[PBE+U] zinc(II) oxide: cell volume per atom = 12.4 Å3/atom [expt.: volume 11.90 Å³/atom (293 K, diffraction)]
[DFT (PBEsol)] Ge1 Ru2 Si1 (P21, #4), +3% uniaxial strain along [100]: cell volume per atom = 13.6 Å3/atom
[DFT (PBE)] Ba2CuCrF8 (barium copper chromium fluoride) (Fmmm, #69), +0.75% biaxial strain in the (100) plane: cell volume per atom = 17.6 Å3/atom
[DFT (PBE)] Cd2V2O7 (C2/m): cell volume per atom = 14.6 Å3/atom [expt.: Cd2V2O7 (P-1): volume 12.79 Å³/atom (296 K, diffraction)]
[DFT (PBEsol)] GaInN2 (gallium indium nitride) (Cmmm, #65): cell volume per atom = 11.0 Å3/atom
[DFT (PBE)] C1 Pt1 Si1 Sn1 (P3m1, #156): cell volume per atom = 16.7 Å3/atom
[DFT-LDA] Sn3C2 (tin carbide) (R3m, #160): cell volume per atom = 19.1 Å3/atom
[DFT (PBE)] F2 H1 Na3 (C2/m, #12), +1.6% uniaxial strain along [100]: cell volume per atom = 13.4 Å3/atom
[DFT (PBE)] Ge2 Sn1 Te3 (P-3m1, #164), -1% biaxial strain in the (0001) plane: cell volume per atom = 28.6 Å3/atom
[DFT (PBE)] M'-lutetium tantalate (P2/c, #13): cell volume per atom = 12.8 Å3/atom [expt.: volume 11.92 Å³/atom (diffraction)]
[SevenNet-l3i5 (machine-learned potential)] chalcopyrite MgSiN2 (I-42d), at 7.5 GPa: cell volume per atom = 10.4 Å3/atom
[DFT (PBEsol)] Co2 O1 S1 (P-6m2, #187), at 2.5 GPa: cell volume per atom = 9.9 Å3/atom
[r2SCAN meta-GGA] YbSi (ytterbium silicide) (Cmcm, #63): cell volume per atom = 22.9 Å3/atom
[PET-OMAD-S (machine-learned potential)] Ti3NbN4 (Cmmm): cell volume per atom = 9.6 Å3/atom
[EAM (force field)] W-Mo compound W3Mo (P2/m, #10): cell volume per atom = 15.9 Å3/atom
[MACE-MPA-0 (machine-learned potential)] Sn3Bi2 (Pn-3m), +4.5% uniaxial strain along [111]: cell volume per atom = 39.3 Å3/atom
[PBE+U] Eu-Os-Ga compound Eu2Os3Ga10 (P4/mbm, #127): cell volume per atom = 17.8 Å3/atom
[DFT (PBEsol)] palladium diarsenide (Pa-3, #205): cell volume per atom = 17.9 Å3/atom [expt.: volume 17.81 Å³/atom (diffraction)]
[DFT (PBE)] Nb2WMoO8 (niobium tungsten molybdenum oxide) (C2/m, #12): cell volume per atom = 11.6 Å3/atom
[DFT (PBE)] Cu-In-Sn compound Cu6InSn (P4/mmm, #123): cell volume per atom = 14.5 Å3/atom
[PET-OMat-S (machine-learned potential)] GaN (R-3m): cell volume per atom = 12.3 Å3/atom [expt.: GaN (P63mc): volume 11.52 Å³/atom (diffraction)]
[PET-OMAD-S (machine-learned potential)] YScInN3 (yttrium scandium indium nitride) (Imm2, #44), -1.6% biaxial strain in the (001) plane: cell volume per atom = 12.4 Å3/atom
[PET-OMat-S (machine-learned potential)] rock-salt TiN (Fm-3m), -1.5% uniaxial strain along [001]: cell volume per atom = 9.5 Å3/atom [expt.: unstrained TiN (Fm-3m): volume 9.49 Å³/atom (diffraction)]
[DFT (PBEsol)] Cd-Li-Bi compound CdLiBi (P4/nmm, #129): cell volume per atom = 22.8 Å3/atom